DFT results

compound & symmetry & system & method & remark & result & measured \\
\hline
Y2Pd2Pb & P4/mbm & -0.5% uniaxial strain along [001] & r2SCAN meta-GGA & - & cell parameter a 7.797 Å; c-axis length 3.695 Å; calculated density 8.839 g cm⁻³; average nearest-neighbor distance ⟨d$_{NN}$⟩ 2.873 Å; minimum first-shell coordination distance d$_{min}$ of Pd 2.748 Å; d$_{max}$ from Pd to its first coordination shell 3.084 Å & unstrained Y2Pd2Pb (P4/mbm): a = 7.726, c = 3.678 Å (diffraction) \\
tetragonal ordered Cd$_{0.5}$Zn$_{0.5}$Te & P$\bar{4}$m2 & - & DFT (PBEsol) & - & cell parameter a 4.427 Å; c-axis length 6.321 Å; calculated density 5.805 g cm⁻³; average nearest-neighbor distance ⟨d$_{NN}$⟩ 2.685 Å; minimum first-shell coordination distance d$_{min}$ of Cd 2.795 Å; d$_{max}$ from Cd to its first coordination shell 2.795 Å & - \\
NaLiMn2S4 & Pmm2 & - & DFT (PBE) & not the ground state & cell parameter a 3.479 Å; unit cell dimension b 5.294 Å; c-axis length 7.652 Å; calculated density 3.158 g cm⁻³; average nearest-neighbor distance ⟨d$_{NN}$⟩ 2.458 Å; minimum first-shell coordination distance d$_{min}$ of Na 2.664 Å & - \\
LaAlZrO5 & Amm2 & at 6 GPa & r2SCAN meta-GGA & - & cell parameter a 12.11 Å; unit cell dimension b 3.853 Å; c-axis length 10.07 Å; calculated density 4.765 g cm⁻³; average nearest-neighbor distance ⟨d$_{NN}$⟩ 1.913 Å; mean distance between the lanthanum site and the 6 closest atoms 2.398 Å & - \\